First-principles data

## triclinic Mo₂RuTe₄ (P1̄, #2), (001) face, 14.1-Å-thick slab
HSE06 results
calculated lowest direct bandgap: 0.671 eV

## half-Heusler lithium magnesium nitride, (110) face, 8.8-Å-thick slab
sX-LDA results
calculated lowest direct bandgap: 1.946 eV
measured: bulk LiMgN (alloy, Fm-3m): band gap 3.2 eV (photoacoustic spectroscopy)